r2SCAN run on Y2PtZn in P4/mmm, (110) surface, 7.5 Å film finished: density of states within about 0.2 eV of the Fermi level = 0.682 states/eV per atom
HSE06@PBE run on ReAg2Cl6 in R-3, sheet, 1 layer finished: largest spin moment on one atom = 2.177 μB
r2SCAN run on Zn6SeTe5 in P1, triclinic finished: lattice constant a = 6.034 Å, lattice constant b = 7.393 Å, lattice constant c = 8.542 Å, density = 5.580 g/cm³, mean distance to the nearest neighbour = 2.570 Å, mean distance from Se to its 4 nearest neighbours = 2.491 Å
r2SCAN run on GaAgTe2 in I-42d, tetragonal finished: volume = 30.7 Å³ per atom [experimental value: volume 29.51 Å³/atom (diffraction)]
PBE run on GeSiC2 in R3m, rhombohedral, (11-20)-oriented surface, 4.8 Å film finished: work function = 4.94 eV
PET-OMat-S (machine-learned potential) run on VHfTe4 in P2/m, monoclinic, Bi_V, 1 in 4 (remark: doubtful: it includes the strain energy of another functional's geometry) finished: substitution energy = 1.09 eV
PBE0@PBE run on ZnCdS2 in P3m1, trigonal, (11-20)-oriented surface, 3.9 Å film finished: electron affinity = 2.90 eV
LDA (VWN) run on L12 PtFe3, (111)-oriented surface, 8.6 Å film (remark: doubtful) finished: density of states within about 0.2 eV of the Fermi level = 1.264 states/eV per atom
r2SCAN run on face-centered cubic Co finished: net moment = 1.83 μB per atom [experimental value: saturation moment per atom 1.7 μB (fcc, bulk phase value)]
SevenNet-l3i5 (machine-learned potential) run on Hg3SSeTe in P3m1, trigonal, (11-20)-oriented surface, 4.5 Å film finished: surface energy = 0.05 J/m²
PBEsol run on CuAl2 in C2/m, monoclinic, (001)-oriented surface, 18.0 Å film finished: density of states within about 0.2 eV of the Fermi level = 0.347 states/eV per atom
WC run on KLiTe in P4/nmm, Pb substituting for Li, under +1.5% of biaxial strain in the (001) plane, 1 in 8 (remark: doubtful: the moment doesn't fit the electron count, so bands are partly filled on this k-mesh) finished: net spin moment of the cell = 0.778 μB, largest spin moment on one atom = 0.104 μB
r2SCAN+D3(BJ) run on MoW2S6 in Cm, monoclinic finished: lattice constant a = 12.47 Å, lattice constant b = 3.171 Å, lattice constant c = 9.576 Å, density = 6.758 g/cm³, mean distance to the nearest neighbour = 2.401 Å, β of the conventional cell = 121.6 °
PBEsol+D3 run on GeSiO4 in P-421m, tetragonal, (100)-oriented surface, 4.3 Å film (remark: doubtful: it includes the strain energy of another functional's geometry) finished: surface energy = 1.39 J/m²
optB88-vdW run on ZrHfSe2Te2 in P3m1, trigonal finished: density of states within about 0.4 eV of the Fermi level = 0.181 states/eV per atom
SevenNet-0 (machine-learned potential) run on delta-WN in P-6m2, hexagonal, (11-20)-oriented surface, 8.6 Å film finished: surface energy = 1.02 J/m²
optB88-vdW run on IrTiSi2 in Pmc21, orthorhombic, (010)-oriented surface, 9.3 Å film finished: work function = 4.98 eV
PBE run on TaWMo2 in Fm-3m, (110) surface, 4.5 Å film finished: mean distance to the nearest neighbour = 2.603 Å, distance between the film's outermost nuclei = 2.301 Å, shortest distance between two atoms = 2.577 Å
PBE run on AlTlPAs in Pm, monoclinic, (010)-oriented surface, 6.2 Å film finished: computed smallest direct gap = 0.962 eV
PBEsol run on Hg3CdTe4 in P-43m, cubic finished: energy of mixing from HgTe and CdTe in the F-43m structure = 3.265 meV/atom
PBEsol+D3(BJ) run on PbSiGe2 in R3m, rhombohedral, (11-20)-oriented surface, 8.3 Å film finished: work function = 4.60 eV
SevenNet-l3i5 (machine-learned potential) run on Co9MoNb2 in R3m, rhombohedral finished: energy of formation = -0.15 eV per atom
PBE run on LiI in Fm-3m, cubic, (110)-oriented surface, 8.5 Å film finished: ionization potential = 6.00 eV [experimental value: LiI (Fm-3m): ionisation energy 7.3 eV (photoemission threshold)]
r2SCAN run on BaNaP in P-62m, hexagonal, (10-10)-oriented surface, 20.4 Å film finished: electron affinity = 1.47 eV